formula	space group	system	functional	result	experimental value
Cr3Ag2S6Te	P-62m	-	WC	average DOS within approximately ±0.4 eV of the Fermi level 0.482 states/eV per atom; spin polarization near E_F 69.09 %; largest local magnetic moment (spin contribution) 0.666 Bohr magnetons	-
Cs2GeCl6(111) surface	Fm-3m	d_slab = 11.4 Å	HSE06@PBE	calculated bandgap energy 3.58 eV	-
fcc Pb	-	-	MACE-MPA-0 (machine-learned potential)	polycrystalline longitudinal sound velocity 2.216 km/s; transverse sound velocity v_t of the polycrystalline aggregate 0.947 km/s; Debye temperature from elastic wave velocities 101.2 K	longitudinal speed of sound 2160 m/s (rolled), transverse speed of sound 690 m/s (polycrystal, 293 K, isotropic, unbounded solid), Debye temperature 105 K (compiled low-temperature limit)
ZrHfBr4Cl4	P2	-	PBE+D3(BJ)	E_form -1.79 eV atom⁻¹	-